Simulation summary

Calculations on PtAg₃Sn₄ in P2/m, No. 10 with vdW-DF2 yield a formation energy per atom of -0.01 eV atom⁻¹.
With GGA-PBE, we obtain for 2H ε-GaSe (remark: doubtful: it includes the strain energy of another functional's geometry) a formation energy per atom of -0.58 eV atom⁻¹. In the lab, GaSe (P-6m2) shows a formation enthalpy of -0.824 eV/atom (298 K).
With vdW-DF-cx, we obtain for CaSrRu₂O₆ in Fm-3m, No. 225 (remark: doubtful: it includes the strain energy of another functional's geometry) a formation energy per atom of -1.91 eV atom⁻¹.
With PET-MAD-S 1.6 (machine-learned potential), we obtain for HfSi₃C₃Sn in P3m1, No. 156 (remark: doubtful: it includes the strain energy of another functional's geometry) a formation energy per atom of 0.18 eV atom⁻¹.